Calculated properties

formula & symmetry & case & functional & remark & result & observed \\
\hline
L10 NiCu & - & - & PBEsol & doubtful & electronic density of states near the Fermi level (within about 0.2 eV) 1.154 states/eV per atom & - \\
VH2 & Fm-3m & on the lattice of NbH2 & revPBE & - & electronic density of states near the Fermi level (within about 0.2 eV) 0.666 states/eV per atom; average band velocity magnitude at EF 2.604 10⁵ m/s; largest local magnetic moment (spin contribution) 0.000 μB & - \\
IrCu & P4/mmm & on the lattice of NiCu & r2SCAN & - & electronic density of states near the Fermi level (within about 0.2 eV) 1.077 states/eV per atom; average band velocity magnitude at EF 4.600 10⁵ m/s & - \\
Cu & Fm-3m & +3% uniaxial strain along [111], other dimensions held & PBE & - & electronic density of states near the Fermi level (within about 0.2 eV) 0.296 states/eV per atom; average band velocity magnitude at EF 11.19 10⁵ m/s; ħω_p (directional average) 8.973 eV; bare in-plane plasma frequency ωp,ab 8.991 eV; Drude ħω_p (c-axis component) 8.937 eV; ⟨ρλ⟩ (orientational average) 6.886 10⁻¹⁶ Ω m² & unstrained Cu (Fm-3m): plasma energy 9.3 eV (bulk, Drude parameter), plasma energy 9.04 eV (unscreened Drude value) \\
Zr2HfC3 & P-3m1 & - & LDA (VWN) & - & electronic density of states near the Fermi level (within about 0.2 eV) 0.148 states/eV per atom & - \\
B2 TiRu & Pm-3m & at 9 GPa & r2SCAN & - & electronic density of states near the Fermi level (within about 0.2 eV) 0.239 states/eV per atom; average band velocity magnitude at EF 7.014 10⁵ m/s & - \\
TiS2 & I4_1/amd & - & LDA & doubtful & electronic density of states near the Fermi level (within about 0.2 eV) 0.194 states/eV per atom & - \\
rocksalt ScP & - & at 8 GPa & PBEsol & - & electronic density of states near the Fermi level (within about 0.2 eV) 0.133 states/eV per atom; ħω_p (directional average) 3.572 eV; ⟨ρλ⟩ (orientational average) 30.29 10⁻¹⁶ Ω m² & - \\
LaPd2As2 & I4/mmm & - & PBE & - & electronic density of states near the Fermi level (within about 0.2 eV) 0.317 states/eV per atom & - \\
B2 AuZn & - & - & PBEsol & - & electronic density of states near the Fermi level (within about 0.2 eV) 0.238 states/eV per atom; average band velocity magnitude at EF 14.52 10⁵ m/s; ħω_p (directional average) 9.477 eV; ⟨ρλ⟩ (orientational average) 8.171 10⁻¹⁶ Ω m² & - \\
CdSnSeTe & P3m1 & on the lattice of CdZnSeTe & LDA & - & electronic density of states near the Fermi level (within about 0.2 eV) 0.220 states/eV per atom; average band velocity magnitude at EF 5.761 10⁵ m/s & - \\
rutile-type IrO2 & - & -2.4% biaxial strain in the (001) plane & BLYP & - & electronic density of states near the Fermi level (within about 0.2 eV) 0.518 states/eV per atom; strain energy 18.54 meV/atom; mean in-plane normal stress in the tension-positive convention -10.93 GPa & - \\
Ti2CSn MAX phase & P6_3/mmc & - & r2SCAN & - & electronic density of states near the Fermi level (within about 0.2 eV) 0.429 states/eV per atom & - \\
PtCd & P4/mmm & - & LDA & - & electronic density of states near the Fermi level (within about 0.2 eV) 0.256 states/eV per atom; average band velocity magnitude at EF 10.82 10⁵ m/s & - \\
osbornite (TiN) & - & - & PBE & - & electronic density of states near the Fermi level (within about 0.2 eV) 0.427 states/eV per atom; average band velocity magnitude at EF 6.982 10⁵ m/s & - \\
cubic Laves phase ZrV2 & - & - & r2SCAN & - & electronic density of states near the Fermi level (within about 0.2 eV) 2.053 states/eV per atom & - \\
Mo & Im-3m & at 2.5 GPa & r2SCAN & - & electronic density of states near the Fermi level (within about 0.2 eV) 0.563 states/eV per atom; average band velocity magnitude at EF 8.349 10⁵ m/s; ħω_p (directional average) 8.764 eV; ⟨ρλ⟩ (orientational average) 6.171 10⁻¹⁶ Ω m² & Mo (Im-3m): product of resistivity and mean free path 6.2 10⁻¹⁶ Ω m² (film, 295 K, by Fuchs' model, Fuchs-Sondheimer fit of resistivity against thickness); Mo (Im-3m) at ambient pressure: plasma energy 7.46 eV (by Drude fit to optical constants) \\
Pb & Fm-3m & at 4 GPa & PBEsol & - & electronic density of states near the Fermi level (within about 0.2 eV) 0.466 states/eV per atom; average band velocity magnitude at EF 15.04 10⁵ m/s; Hill-averaged shear modulus GH 15.61 GPa; aggregate Young's modulus Y (VRH) 43.39 GPa; elastic tensor component C11 74.84 GPa; elastic tensor component C12 60.91 GPa & Pb (Fm-3m) at ambient pressure: shear modulus 5.39 GPa (298 K), Young's modulus 16 GPa (thin rod); Pb (fcc, Fm-3m) at ambient pressure: C11 48 GPa (single crystal), C12 42.31 GPa (single crystal, 296 K, adiabatic) \\
NbCo2Cu & P4/mmm & - & PBE & - & electronic density of states near the Fermi level (within about 0.2 eV) 0.672 states/eV per atom; average band velocity magnitude at EF 1.747 10⁵ m/s & - \\
NbN & Fm-3m & - & PBEsol & - & electronic density of states near the Fermi level (within about 0.2 eV) 0.433 states/eV per atom; average band velocity magnitude at EF 9.002 10⁵ m/s; Hill-averaged shear modulus GH 136.9 GPa; aggregate Young's modulus Y (VRH) 361.7 GPa; ΔE (vs. P63/mmc phase) 151.5 meV/atom; Hill-averaged Poisson ratio 0.321 & shear modulus 165 GPa (Voigt average of elastic constants measured by neutron scattering), Young's modulus 400 GPa (sound velocity), Poisson's ratio 0.26 (sound velocity) \\
ZrTiN2 & P-6m2 & on the lattice of ZrMoN2 & PBEsol & - & electronic density of states near the Fermi level (within about 0.2 eV) 0.401 states/eV per atom; average band velocity magnitude at EF 3.969 10⁵ m/s; ħω_p (directional average) 4.569 eV; bare in-plane plasma frequency ωp,ab 3.938 eV; Drude ħω_p (c-axis component) 5.624 eV; ⟨ρλ⟩ (orientational average) 11.48 10⁻¹⁶ Ω m² & - \\
Cr3Si-type Mo3Al & - & - & PBE & - & electronic density of states near the Fermi level (within about 0.2 eV) 0.426 states/eV per atom & - \\
B2 MgAu & Pm-3m & -1.6% uniaxial strain along [001] & vdW-DF-cx & - & electronic density of states near the Fermi level (within about 0.2 eV) 0.274 states/eV per atom; average band velocity magnitude at EF 13.08 10⁵ m/s; ħω_p (directional average) 8.813 eV; bare in-plane plasma frequency ωp,ab 8.832 eV; Drude ħω_p (c-axis component) 8.775 eV; ⟨ρλ⟩ (orientational average) 8.748 10⁻¹⁶ Ω m² & - \\
Pd3Cu3Sn2 & P-6m2 & on the lattice of Ni3Cu3Sn2 & WC & - & electronic density of states near the Fermi level (within about 0.2 eV) 0.370 states/eV per atom & - \\
Hf2TiC2N & P-3m1 & - & PBE & - & electronic density of states near the Fermi level (within about 0.2 eV) 0.184 states/eV per atom & - \\
NbMoHfC & P-6m2 & - & PBE & - & electronic density of states near the Fermi level (within about 0.2 eV) 0.805 states/eV per atom & - \\
TaSi2 & P6_222 & on the lattice of CrSi2 & LDA & - & electronic density of states near the Fermi level (within about 0.2 eV) 0.348 states/eV per atom & - \\
B2 ScAg & Pm-3m & - & LDA & - & electronic density of states near the Fermi level (within about 0.2 eV) 0.867 states/eV per atom; average band velocity magnitude at EF 4.257 10⁵ m/s; elastic tensor component C11 128.6 GPa; elastic tensor component C12 89.77 GPa; elastic tensor component C44 50.68 GPa & - \\
RuMo3N4 & P-6m2 & on the lattice of TaMo3N4 & RPBE & - & electronic density of states near the Fermi level (within about 0.2 eV) 0.530 states/eV per atom & - \\
Pt & Fm-3m & +1.2% shear strain between [110] and [001] & PBEsol & - & electronic density of states near the Fermi level (within about 0.2 eV) 1.778 states/eV per atom; average band velocity magnitude at EF 4.305 10⁵ m/s; ħω_p (directional average) 8.895 eV; ⟨ρλ⟩ (orientational average) 3.471 10⁻¹⁶ Ω m²; strain energy 0.484 meV/atom; shear stress component 0.939 GPa & unstrained Pt (Fm-3m): plasma energy 5.15 eV (Drude fit by eye to infrared optical constants) \\
AuCu & P4/mmm & on the lattice of NiCu & r2SCAN & - & electronic density of states near the Fermi level (within about 0.2 eV) 0.190 states/eV per atom; average band velocity magnitude at EF 13.69 10⁵ m/s & - \\
LuAuGe & P63mc & +1.5% biaxial strain in the (0001) plane & PBE & doubtful & electronic density of states near the Fermi level (within about 0.2 eV) 0.144 states/eV per atom & - \\